DFT results

half-Heusler HfPdSn in F-43m by LDA => V/N 20.2 Å^3/atom [measured: volume = 20.83 Å³/atom (diffraction)]
TaWMo2S8 in Pmm2, +1.2% uniaxial strain along [100] by PBE+D3(BJ) => DOS near EF (about ±0.4 eV) 0.216 states/eV per atom, E_strained − E_unstrained 1.597 meV atom⁻¹, applied uniaxial stress (σ > 0 for tension) 2.474 GPa